Simulation summary

SevenNet-0 (machine-learned potential) gives Cs2NaGaF6 (Fm-3m, No. 225) a minimum optical phonon frequency ω_min at the Γ point (imaginary modes negative) of 75.23 1/cm.
PET-OMat-S (machine-learned potential) gives Ga2AlBP4 (P-42m, No. 111) a formation enthalpy of -0.33 eV atom⁻¹.
DFT (LDA) gives Bi4SeS3Te2 (Pm, No. 6) (remark: doubtful: it includes the strain energy of another functional's geometry) a formation enthalpy of -0.29 eV atom⁻¹.
BLYP gives AgZnVO4 (I-4) a calculated VBM–CBM gap of 2.02 eV.
hybrid DFT (HSE06) predicts that In2AgZn (Pm) has a calculated VBM–CBM gap of 0.00 eV.
DFT-PBEsol predicts that CsRbV2N4 (F-43m, No. 216) (uniaxial ε_[110] = +2%, ε_⊥ = 0) (remark: without LO-TO splitting) has a highest-frequency Γ mode without LO–TO splitting of 1024 1/cm.
DFT (LDA) gives NiPt2Zn (P4/mmm, No. 123) (fixed NiCu2Zn cell) a net magnetic moment μ of 0.00 μB per atom.
DD-r2SCANH predicts that GdCuO2 (P63/mmc, No. 194) ((0001) biaxial strain, ε = -1%) has a calculated VBM–CBM gap of 4.22 eV.
DFT (LDA) gives Ir2ZnAl (P4/mmm, No. 123) (remark: doubtful) a mean Fermi speed of 9.989 10⁵ m/s.
hybrid DFT (HSE06) predicts that AuZn2Ga (R3m, No. 160) (remark: doubtful) has a mean Fermi speed of 13.19 10⁵ m/s.
hybrid DFT (HSE06) gives Ba2LaRuO6 (P-1, No. 2) (at p = 4 GPa) (remark: not the ground state) a cell volume per atom of 15.1 Å3/atom. In the lab, Ba2LaRuO6 (P-1) at ambient pressure shows a volume of 15.59 Å³/atom (diffraction).
r2SCAN+rVV10 gives Ge6SeS5 (Cm, No. 8) an ω_max(Γ) of the simulation cell of 335.9 1/cm and a ΔE_mix vs. R-3m GeSe and R-3m GeS of 1.175 meV/atom.